Calculated properties

formula; space group; case; functional; remark; effective mass of electrons [mₑ]; observed
wurtzite ZnS; P63mc; +3.6% shear strain between [1-100] and [11-20]; PBEsol; -; 0.17; unstrained ZnS (P63mc): electron mass 0.28 m_e (experimental value quoted from Madelung's 1992 compilation)
Y5AgSe8; I-4; -; mBJ; -; 1.02; -
BiBrCa4Te2; Cmme; -; r²SCAN; doubtful; 0.34; -
Ge2PbRb2Te4; C2/m; -; r²SCAN; -; 0.24; -
MoSe6W2; P-6m2; -0.75% biaxial strain in the (0001) plane; GFN1-xTB (tight binding); doubtful: it relaxed to a cell whose proportions differ from the given one's by over 8%; 0.85; -
PbMg2Se2Te; P3m1; -; PBEsol; -; 0.25; -
CuTeBiSe; R3m; -; mBEEF; -; 0.47; -
Hf2Ni2AlAs; I-42d; +2% uniaxial strain along [001], other dimensions held; r²SCAN+rVV10; doubtful; 0.53; -
AlBiO3; R3c; on the lattice of BiFeO3; vdW-DF-C09; -; 0.43; -
hexagonal diamond Si; P63/mmc; +2.25% shear strain between [0001] and [1-100]; HSE06; doubtful; 0.27; unstrained Si (phase not stated): electron mass 0.19 m_e (smallest effective mass)
ScInS2; P63/mmc; +1% biaxial strain in the (10-10) plane, other dimensions held; PBEsol; doubtful; 0.39; -
anti-B-sesquioxide-type trimagnesium dinitride; -; -; HSE06; -; 0.20; -
C4CoN4Se4Zn; I-4; -; HISS; -; 1.41; -
Ag5ClSe2; C2/m; +2.4% biaxial strain in the (001) plane; r²SCAN; -; 0.23; -
Li2S6SiTl2; Cc; -; r²SCAN; -; 0.37; -
AlGaIn6N8; P3m1; +2.4% biaxial strain in the (0001) plane; r²SCAN; -; 0.07; -